Q: What does PET-OMat-S (machine-learned potential) give for CuGaO₂ (Cmc2₁) (at 2.5 gigapascals)?
A: The average volume per atom is 12 Å³ per atom.
In experiments on CuGaO2 (R-3m) at ambient pressure, the volume is 11.32 Å³/atom (diffraction).